Computed values

Experiment gives TaTe2 (C2/m) a volume of 26.32 Å³/atom (diffraction). When TaTe2 in P63/mmc is calculated with LDA, the volume per atom is 25 Å3/atom.

When the (0 0 1) Pt3YSi surface in P4mm is calculated with r²SCAN, the surface energy γ is 1.5 J m-2.

We ran HSE06 on TiKIO6 in P312 and found that its net magnetic moment μ is 0.0 μB/atom.

We ran derived from AMSET without the carriers' screening of phonons (r²SCAN's bands fitted to HSE06's, with spin-orbit coupling), and from the phonons' Boltzmann equation (r²SCAN+rVV10) on SnCdTl2Te4 in I-42m and found that its figure of merit zT at 900 K and optimal electron doping, with κ_l scaled from its 300 K value is 3.124.

We ran r²SCAN on the (0 4 1) AlCo2B2 surface in Cmmm and found that its surface energy γ is 1.6 J m-2.

When In4Se3 in Pnnm (temperature: 300, bands: hse06, carriers: holes, doping: 19) is calculated with strained cells' levels (r²SCAN, without spin-orbit coupling), the hole deformation potential is 2.6 eV.

When MgGaAlS4 in I-4 is calculated with r²SCAN, the mass density is 2.67 g/cm³, the energy relative to competing phases is 8 meV/atom and the cohesion energy is 4.09 eV per atom.

We ran r²SCAN+rVV10 on Si2Se in P2_12_12 (temperature: 300) and found that its lattice thermal conductivity along the most conductive direction at 300 K (dispersion-corrected r2SCAN) is 21.8 W/(m·K), its κ_L (avg., isotopically pure, 300 K, r2SCAN-BTE) is 12.80 W/(m·K), its four-phonon contribution to the total scattering rate of heat-carrying phonons at 300 K (BTE, r2SCAN) is 9.5 %, its phonon mean free path at which the normalized cumulative κ_L reaches 0.5 (BTE with r2SCAN, T = 300 K) is 26.4 nm, its lattice thermal conductivity along the a axis at 300 K from the Boltzmann transport equation with r2SCAN is 12.30 W/(m·K) and its BTE-calculated b-direction phonon thermal conductivity κ_ph at 300 K in r2SCAN is 21.81 W/(m·K).